When Hf<sub>4</sub>Ga<sub>2</sub>GeC [P-3m1] is calculated with DFT-r2SCAN, the volume per atom is 17.7 Å3/atom. Measurements on PuSb (Fm-3m) find a saturation moment per atom of 0.34 μB (single crystal, 5 K, SQUID magnetization). We ran DFT-r2SCAN on PuSb [Pm-3m] and found that its magnetic moment per atom is 2.85 μB/atom.